Calculated properties

compound  space group  system  theory  result  measured
Y$_7$Bi$_3$O$_{10}$Cl$_{10}$  Pm, monoclinic  -  a fit to the RPA's screening (on r2SCAN's bands)  range-separation parameter 1.34 Å⁻¹  -
PtVO4  I41md  -  r2SCAN+rVV10  E$_{form}$ -1.72 eV/atom  -
La$_3$In$_5$O$_{12}$  Ia$\bar{3}$d, cubic  (110) facet  r²SCAN  ionization energy 5.80 eV  -
CoHPO$_3$·H$_2$O  Pc, monoclinic  -  r2SCAN+U+rVV10  exfoliation energy 14.0 meV Å⁻²  -
La$_5$Y$_3$O$_{12}$  I2$_1$2$_1$2$_1$, orthorhombic  oxygen vacancy  r2SCAN, against HSE06's band edges  O vacancy donor level below the CBM 0.71 eV; depth of the defect's deepest level from the nearer band edge 1.76 eV  -
wurtzite-derived Zn$_2$PN$_3$  -  -  the study of doping limits (r2SCAN, against HSE06's band edges)  p-type doping limit above the VBM 0.45 eV; depth of the n-type pinning level below the bottom of the conduction band 0.71 eV  -
Zn$_2$AlSbTe$_2$  Cc, monoclinic  (110) facet  r2SCAN+rVV10  surface energy σ 0.59 J/m²  -
Fe10BeSi6  P-31m  -  r²SCAN  calculated density 6.56 g/cc; energy relative to the most stable decomposition products 28 meV/atom; cohesive energy 4.83 eV/atom; density of states at the Fermi level 0.52 per eV per atom  -
CaYO$_2$  P4/nmm, tetragonal  -  r²SCAN  bulk modulus B$_0$ 139 GPa  -
Ti$_2$GeSe  Pmma, orthorhombic  (010) facet  r2SCAN+rVV10  surface energy σ 1.62 J/m²  -
Cs$_2$Cd$_3$S$_4$  Ibam, orthorhombic  -  an optimally tuned hybrid (PBE-based)  optimally tuned α$_{SR}$ 30.0 %; spread of the Wannier function used for tuning 2.70 Å²  -
Na$_4$Cu$_6$Mg$_2$As$_4$SeS$_{12}$  I$\bar{4}$2m, tetragonal  (110) facet  r²SCAN  surface energy σ 0.34 J/m²  -
Na$_3$Li(C$_2$O$_4$)$_2$  P1, triclinic  -  derived from HSE06, and from the study of self-trapping (r2SCAN+rVV10, with the carrier's self-interaction removed), with any spin-orbit correction  calculated bandgap with any SOC correction, minus the depth of the hole polaron level 1.71 eV  -
NaCl-type rubidium iodide  -  -  HSE  calculated minimum direct energy gap 4.79 eV; calculated density 3.41 g/cc  band gap = 6.1 eV (rocksalt), density = 3.55 g/cm³ (cubic, 298 K)
PtZn3  I4/mmm  -  r²SCAN  cell volume per atom 14.0 Å^3/atom  -
Pt2Cu  C2/m  (001) surface  r2SCAN+rVV10  surface energy σ 2.02 J/m²  -
Ta$_8$C$_5$  P6$_3$mc, hexagonal  -  r²SCAN  calculated E$_g$ 0.00 eV  -
YZnAsO  P4/nmm, tetragonal  -  r²SCAN  cell volume per atom 17.2 Å^3/atom  -
Zn3Sb2As2O6F6  Fmm2  -  r2SCAN+rVV10  cell volume per atom 13.7 Å^3/atom  -
Fe$_{10}$Pd$_{17}$Al$_3$  Cmmm, orthorhombic  (001) facet  BEEF-vdW, on RPBE's structures  O adsorption energy (BEEF-vdW) -1.33 eV  -
PbSnNb2S4  P3m1  -  r2SCAN+rVV10  magnetic moment 0.00 μ_B/atom  -
Ba$_2$Pt$_3$Ag$_8$Cd$_6$  R$\bar{3}$m, rhombohedral  (10$\bar{1}$1) facet  RPBE  DFT-RPBE adsorption energy E$_{ad}$ of molecularly adsorbed CO$_2$ -0.50 eV  -
Na2Pb2(SO4)3  I213  -  r²SCAN  calculated density 4.53 g/cc; energy relative to the most stable decomposition products 25 meV/atom; cohesive energy 4.37 eV/atom  -
Lu$_2$Ti$_3$O$_7$S$_2$  P2$_1$/m, monoclinic  wavelength: 420  HSE06 with independent particles  linear absorption coefficient at a wavelength of 420 nm from HSE06 hybrid-functional bands 1.65 per μm; ε$_∞$ (HSE06-IPA) 4.71  -
PtZr$_8$As$_4$Te$_8$  R$\bar{3}$m, rhombohedral  -  r²SCAN  E$_{form}$ -1.10 eV/atom  -
CsSe₄Ta₂  P-6m2, no. 187  -  r²SCAN  calculated density 6.95 g/cc; energy relative to the most stable decomposition products 7 meV/atom; cohesive energy 4.95 eV/atom  -
Mn3FeSb4  P-3m1  -  r²SCAN  calculated E$_g$ 0.00 eV  -
ZrSn2  Cmcm  (010) surface  r²SCAN  surface energy σ 0.96 J/m²  -
Pd3PtGa2Al3  R3m  -  r²SCAN  calculated density 8.86 g/cc; energy relative to the most stable decomposition products 58 meV/atom; cohesive energy 4.60 eV/atom; density of states at the Fermi level 0.32 per eV per atom  -
HgCd$_3$Se$_4$  P$\bar{4}$3m, cubic  -  HSE  calculated E$_g$ 1.06 eV  -
Ti$_{47}$NiGe$_{48}$  Pm, monoclinic  -  r²SCAN  magnetic moment 0.00 μ_B/atom  -
B$_5$O$_3$N$_3$  P$\bar{6}$2m, hexagonal  -  r²SCAN  electronic dielectric permittivity ε$_{el}$ (r2SCAN meta-GGA) 3.17  -